hexagonal NW2 in P63/mmc was studied in BLYP, where its density of states within about 0.2 eV of the Fermi energy equals 0.694 states/eV per atom.

Within DFT (PBEsol), trigonal AgInS2 in P3m1 is found to have a formation energy of -0.40 eV atom⁻¹.

Within DFT (PBEsol), Mg3Zn3S2Te4 in P3m1 (on the lattice of Cd3Zn3S2Te4) is found to have a theoretical energy gap of 0.51 eV.

orthorhombic HfSe2 in Pnma was studied in PET-MAD-S 1.6+D3(BJ) (machine-learned potential), where its lowest optical phonon frequency at Γ (imaginary shown as negative) equals 24.17 cm^-1.

tetragonal B2CPt2Sr in I4/mmm was studied in DFT (PBEsol), where its volume equals 13.2 Å^3/atom.

trigonal GaInTe in P3m1 (+2% axial strain along [0001] at fixed cross-section) was studied in PET-OMAD-S (machine-learned potential), where its lowest optical phonon frequency at Γ (imaginary shown as negative) equals 68.04 cm^-1.

Within HSE06 hybrid DFT, hexagonal Pt5Rh in P-62m is found to have a volume of 15.0 Å^3/atom.

Within DFT-LDA, orthorhombic GeO4Zr in Cmmm ((010) plane strained biaxially by -0.8%) is found to have a volume of 10.8 Å^3/atom. In the lab, unstrained GeO4Zr (I41/a) shows a volume of 10.41 Å³/atom (diffraction).

Within r2SCAN meta-GGA, tetragonal BiNbO4 in I41/a is found to have a volume of 13.4 Å^3/atom. Measurements on BiNbO4 (P-1) find a volume of 13.55 Å³/atom (diffraction).

Within WC, AgNi5 in Pmmm (remark: doubtful: it includes the strain energy of another functional's geometry) is found to have a formation energy of 0.16 eV atom⁻¹.

monoclinic GaMgSe2Te2Tl in C2 was studied in DFT (PBEsol), where its lowest optical phonon frequency at Γ (imaginary shown as negative) equals 47.35 cm^-1.

Within BEEF-vdW, cubic Al2MoNi in Fm-3m is found to have a formation energy of -0.23 eV atom⁻¹.